First-principles data

- ScHf5S8 (Cm): r²SCAN bulk modulus B_0 96 GPa
- AsMo₅O₂₄Sr₆ (P-1, triclinic): r²SCAN volume per atom 14.5 Å^3/atom
- Bi₃Pt₄Sb₅ (R3, rhombohedral), (10-11) face, sites: 1: RPA, on RPBE's structures H adsorption energy (RPA) 0.01 eV
- Nd4TeSe5 (P21/m): r2SCAN+rVV10 particle elongation (Gibbs–Wulff construction) 1.15, Wulff shape flatness 1.25, percentage area of the main crystallographic form in the equilibrium habit 23 %, average surface energy of the equilibrium crystal shape 0.73 J/m^2, formation energy of a 5 nm nanoparticle -1.981 eV atom⁻¹
- MgZnHfO4 (P4122): a hybrid's calculation of manganese's light (HSE06 ΔSCF on r2SCAN+U's structure, scaled to measurement) luminescence energy of divalent manganese 2.44 eV
- Ir₂TaTi (P4/mmm, tetragonal): r²SCAN (remark: the magnetic order is undecided) net magnetization 0.00 μ_B/atom
- GaSbSn₂ (I-42d, tetragonal): r2SCAN+rVV10 D_calc 5.59 g/cc, E_hull (compound itself excluded from the hull) 82 meV per atom, atomization energy per atom 3.21 eV atom⁻¹, electronic density of states at the Fermi level N(E_F) 0.01 per eV per atom
- Pb18PdZr5Ti12O54 (Pm): HSE06 calculated fundamental gap including spin–orbit effects 2.41 eV
- AgTa2F12 (P-1): HSE06 calculated E_g^dir 3.19 eV
- AsNi₃Sb (P-6m2, hexagonal): r²SCAN net magnetization 0.00 μ_B/atom
- NaCuSnTe2 (Pnma): r2SCAN+rVV10 D_calc 5.29 g/cc, atomization energy per atom 3.16 eV atom⁻¹
- C₂TiZr (R-3m, rhombohedral): LDA modulus of rigidity (G) 180 GPa, elastic modulus (E) 438 GPa